Simulation summary

BiSeI [Pnma] | DFT-LDA (remark: doubtful) | hole mass (harmonic mean over directions): 0.546 m_e
ScHfN2F [P-6m2] | GGA-PBE | volume: 13.4 Å³ per atom
In4Sb3P [P-43m] | GGA-PBE | volume: 33.8 Å³ per atom
Ca2Sr2As2O [Imm2], at the lattice parameters of Sr2Ca2Sb2O | r²SCAN | lowest optical phonon at the zone centre (negative if imaginary): 49.60 cm⁻¹
Sn2BiNbO6 [P4/mmm] | GGA-PBEsol (remark: doubtful: it includes the strain energy of another functional's geometry) | formation energy: -1.37 eV per atom
ordered Hf0.5Ti0.5O2 [P2_12_12] | GGA-PBEsol | formation energy: -3.38 eV per atom; vs measured: HfTiO4 (orthorhombic alpha-PbO2 type, disordered, Pbcn): formation enthalpy = -2034 kJ/mol (powder, 298 K, oxide-melt solution calorimetry with tabulated oxide enthalpies)
Sc2YN3 [I4/mmm], (110)-plane biaxial strain: -0.75% | BLYP (remark: doubtful: the gap is so narrow that the bands may be crossed or inverted) | calculated smallest direct gap: 0.342 eV
Ti2SrPbO6 [P4/mmm] | HSE | calculated band gap: 2.71 eV; vs measured: Pb0.5Sr0.5TiO3 (alloy): optical gap = 3.55 eV (film)
CdRbGeAs2 [P-1], [100] axis strained uniaxially by -1.2% | PET-MAD-S 1.6 (machine-learned potential) | volume: 27.8 Å³ per atom; vs measured: unstrained CdRbGeAs2 (P-1): volume = 27.30 Å³/atom (173 K, diffraction)
TaPbS2 [P63/mmc] | GGA-PBEsol | lowest optical phonon at the zone centre (negative if imaginary): 13.48 cm⁻¹
Ba2H3NO6 [P-62m], (0001)-plane biaxial strain: +2.4% | GGA-PBEsol | lowest optical phonon at the zone centre (negative if imaginary): -41.66 cm⁻¹ | mean electronic relative permittivity: 2.921 | long-wavelength refractive index (mean over directions): 1.709 | birefringence (extraordinary less ordinary index): -0.053; vs measured: unstrained Ba2H3NO6 (P-62m): size of the birefringence = 0.08 (at 589.6 nm, retardation in a polarizing microscope)
PtTe [P6_3/mmc] | PET-OMAD-S (machine-learned potential) (remark: doubtful: it includes the strain energy of another functional's geometry) | formation energy: -0.17 eV per atom
B3P2As [I-4m2] | r²SCAN | volume: 12.3 Å³ per atom
CdPbTe2 [P3m1] | GGA-PBE | hole mass (harmonic mean over directions): 0.521 m_e | elastic constant C11: 35.43 GPa | elastic constant C12: 19.16 GPa | elastic constant C13: 20.18 GPa | elastic constant C33: 38.85 GPa
Sn2ZnS2Se [Imm2] | PET-OMat-S (machine-learned potential) (remark: without LO-TO splitting) | highest zone-center phonon: 240 cm⁻¹
In2Sc2YN5 [R-3m], (11-20)-plane biaxial strain: +0.5% | MACE-MPA-0 (machine-learned potential) | volume: 12.8 Å³ per atom